First-principles data

Experimentally, NaBiS2 (alloy, Fm-3m) has a band gap of 1.4 eV (nanostructure, optical absorption). At the GGA-PBEsol level, a (11-20) slab of NaBiS2 in R-3m (6.0 Å thick) shows a computed smallest direct gap of 0.512 eV.